compound  symmetry  system  theory  remark  result  experiment
YCu2Zn9  I4_1/amd, No. 141  -  PBEsol  -  magnetization M 0.00 Bohr magnetons per atom  -
Mg8Tl(301) slab  I4/mmm, No. 139  -  r²SCAN  -  surface energy per unit area 0.56 J m⁻²  -
Hg2InBi5(11-1) slab  Cm, No. 8  -  RPBE  -  surface energy per unit area 0.04 J m⁻²  -
Mn16PtCr7O32  P-1, No. 2  -  HSE06  -  ρ 5.30 g cm⁻³  -
Hf2GaSb3(110) slab  P-4m2, No. 115  -  r²SCAN+rVV10  -  surface energy per unit area 1.28 J m⁻²  -
YMoO3  Pnma, No. 62  neutral Mo vacancy, Mo-rich  r²SCAN+U  -  formation enthalpy 2.72 eV  -
KPrMo2O8  I-4, No. 82  -  r²SCAN  -  cell volume per atom 14.6 Å³ per atom  -
La31Cr  Pm-3m, No. 221  -  PBEsol  -  bulk modulus B0 28 GPa  -
ScAgIn2  P4/mmm, No. 123  -  r²SCAN  -  calculated band gap 0.00 eV  -
Zn5SeS4  R3m  -  r²SCAN+rVV10  -  ionisation energy of a hydrogen-like donor 35.9 meV; orbit radius of a donor electron in the hydrogenic model 23.2 Å; static relative permittivity εr screening a point charge 8.6  -
KTmO2  R-3m  -  HSE06  4f levels left out  calculated band gap 5.69 eV  -
Ca3Al2O6  I4/mmm  -  HSE06  -  cell volume per atom 11.5 Å³ per atom  Ca3Al2O6 (Pm-3m): volume = 13.43 Å³/atom (diffraction)
rhombohedral CuTi2S4(01-15) slab  -  -  r²SCAN  -  surface energy per unit area 0.53 J m⁻²  -
Sr4Ni3O9  P321  -  r²SCAN+U (on a learned potential's structures, which DFT didn't relax again where its forces were small, with any size correction from that potential's own relaxations)  here with no correction for the supercell's size  3D O vacancy migration barrier 1.78 eV  -
α-WB  I41/amd  (100) surface, slab: large  RPBE  -  H adsorption energy (RPBE) -0.77 eV; DFT-RPBE OH adsorption energy -1.356 eV; H adsorption energy minus OH adsorption energy (RPBE) 0.59 eV  -
TaV2F  Cmcm, No. 63  no spin  r²SCAN  -  cell volume per atom 14.1 Å³ per atom  -
Y3WO7(110) slab  C222_1, No. 20  -  r²SCAN  -  surface energy per unit area 1.13 J m⁻²  -
BaGa3Sn  I4mm, No. 107  -  r²SCAN  -  cell volume per atom 24.9 Å³ per atom  -
GeSb2S4  R-3m  neutral S vacancy  HSE06+D3  -  vacancy-induced change in total magnetic moment 0.00 μB  -
Cu16NiFe7Sn8Se32(001) slab  Cm, No. 8  -  r²SCAN  -  surface energy per unit area 0.39 J m⁻²  -
BaSn3(10-10) slab  P6_3/mmc, No. 194  -  RPBE  -  H adsorption energy (RPBE) 0.49 eV; DFT-RPBE OH adsorption energy -0.45 eV; H adsorption energy minus OH adsorption energy (RPBE) 0.94 eV  -
SrHf3N4  P6_3/mmc, No. 194  -  r²SCAN  -  ΔEf -1.76 eV per atom  -
LaPd2In2  P2_1/m, No. 11  -  MS2  -  cell volume per atom 21.1 Å³ per atom  -
yavapaiite-type BaGe(PO4)2  -  -  an estimate of Ce³⁺'s light (r²SCAN+U ΔSCF and a learned potential's force constants, scaled to measurement)  -  estimated Ce³⁺ 5d→4f emission energy 4.03 eV  -
SrGaGeH  P3m1, No. 156  -  HSE06  -  calculated direct band gap 1.32 eV; bandgap calculated with spin–orbit coupling (SOC) 0.95 eV  -
Y4Ni3Zn(211) slab  Pm, No. 6  no spin  r²SCAN  -  surface energy per unit area 1.22 J m⁻²  -
Nb2PdIn  Pmma, No. 51  -  r²SCAN  -  bulk modulus B0 153 GPa  -
HfGaGe  Cmcm, No. 63  -  r²SCAN+rVV10  -  calculated band gap 0.00 eV  -
MgZr30Sn18Si5  R-3m, No. 166  -  r²SCAN  -  ΔEf -0.73 eV per atom  -
Mn(BF4)F  C2/c  -  r²SCAN+U  -  bulk modulus B0 25 GPa  -
powellite (calcium molybdenum oxide)  -  -  r²SCAN+rVV10  -  ΔEf -2.79 eV per atom  formation enthalpy = -372.3 kcal/mol (298 K)
Fe5Sn  Cmmm  (311) surface  r²SCAN  -  workfunction 4.55 eV  -